DFT results

* tetragonal bismuthyl chloride, lattice parameters and atomic positions from r2SCAN+rVV10: r2SCANh calculated band gap 3.63 eV [measured: band gap = 3.21 eV (undoped)]
* CdP4 [P21/c], on the r2SCAN structure: DD-RSH-CAM with spin-orbit coupling calculated band gap 0.99 eV [measured: band gap = 0.91 eV]